According to GGA-PBE, ReSeTe [P3̄m1] (remark: doubtful: it includes the strain energy of another functional's geometry) has a ΔEf of 0.10 eV atom⁻¹.
At the MACE-MPA-0 (machine-learned potential) level, anatase HfO2 [I41/amd] shows an E − E_fluorite of -68.21 meV/atom.
According to rev-vdW-DF2, hexaiododisilane [C2/m] (constrained to the SiBr₃ lattice) has a lowest optical-branch frequency at the BZ center (negative for an imaginary mode) of 32.03 cm⁻¹.
According to PET-OMat-S (machine-learned potential), ordered Ge₀.₇Si₀.₃ [R3m] (uniaxial strain ε = +1.5% along [0001]) has a volume of 23.0 Å³ per atom.
In the lab, Se (P21/c) shows a volume of 29.25 Å³/atom (150 K, diffraction). At the revPBE+D3(BJ) level, simple cubic Se [Pm-3m] shows a volume of 21.3 Å³ per atom.
At the HSE06@PBE level, a sheet of Bi3SbTe6 (+1% biaxial strain in its plane) shows a calculated VBM–CBM gap of 1.21 eV.
At the PBE+D3(BJ) level, AlPN2 [P-6m2] (remark: doubtful) shows a mean Fermi speed of 4.836 10⁵ m/s.
According to GGA-PBEsol, hafnium silicate [Fmmm] (remark: doubtful) has a mh* (harmonic average over directions) of 1.773 mₑ.
Experiment gives LuPO4 (I41/amd) a band gap of 8.3 eV. According to PBE+D3(BJ), xenotime-type lutetium phosphate has a calculated Eg^dir of 6.067 eV.
According to GGA-PBE, NiCuSn2 [P-3m1] (on the lattice of AuCuSn2) has a density of states N(E) averaged over approximately EF ± 0.2 eV of 0.524 states/eV per atom and a mean Fermi speed of 7.047 10⁵ m/s.
At the GGA-PBE level, InTaScC [P6̄m2] shows a density of states N(E) averaged over approximately EF ± 0.4 eV of 0.363 states/eV per atom.
When unstrained AlP (zincblende, F-43m) is measured, the static permittivity is 9.8. At the revPBE+D3(BJ) level, wurtzite AlP [P63mc] (+2% biaxial strain in the (0001) plane) shows a static dielectric constant of 10.3.